berlinite AlPO4 (P3121): calculated and measured properties

Electronic dielectric constant: calculated: DFT (r2SCAN) 2.27 | lab: 2.32 (in the basal plane, optical value quoted from Weber's handbook); 2.35 (along c, optical value quoted from Weber's handbook)
Volume: calculated: DFT (PBE) 13.77 Å³/atom; PET-OMat-S (machine-learned potential) 13.69 Å³/atom; MACE-MPA-0+D3(BJ) (machine-learned potential) 12.95 Å³/atom; SevenNet-0 (machine-learned potential) 13.77 Å³/atom; PET-MAD-S 1.6+D3(BJ) (machine-learned potential) 12.65 Å³/atom; hybrid DFT (HSE06) 13.38 Å³/atom; SevenNet-l3i5 (machine-learned potential) 13.79 Å³/atom; PET-OMAD-S (machine-learned potential) 13.26 Å³/atom; MACE-MPA-0 (machine-learned potential) 13.96 Å³/atom | lab: 12.88 Å³/atom (298 K, diffraction); 12.86 Å³/atom (diffraction); 12.89 Å³/atom (diffraction)
Density: calculated: DFT (PBE) 2.452 g/cm³; hybrid DFT (HSE06) 2.51 g/cm³ | lab: 2.566 g/cm³ (trigonal, 293 K); 2.556 g/cm³ (trigonal, single crystal, 298 K); 2.64 g/cm³ (berlinite); 2.57 g/cm³ (berlinite)
Formation energy: calculated: MACE-MPA-0+D3(BJ) (machine-learned potential) -2.841 eV/atom; hybrid DFT (HSE06) -2.779 eV/atom; DFT (PBE) -2.624 eV/atom; SevenNet-0 (machine-learned potential) -2.696 eV/atom; MACE-MPA-0 (machine-learned potential) -2.829 eV/atom | lab: -1734 kJ/mol, or -2.995 eV/atom (formation enthalpy, berlinite, hexagonal, 298 K)
Lattice constant a: calculated: DFT (PBE) 5.061 Å | lab: 4.942 Å (berlinite (α-quartz type), 298 K, X-ray diffraction); 4.943 Å (berlinite); 4.943 Å (berlinite (trigonal))
Lattice constant c: calculated: DFT (PBE) 11.17 Å | lab: 10.95 Å (α); 10.97 Å (berlinite (α-quartz type), 298 K, X-ray diffraction); 10.95 Å (298 K, diffraction); 10.91 Å (C8, quartz type, form stable below 800 C)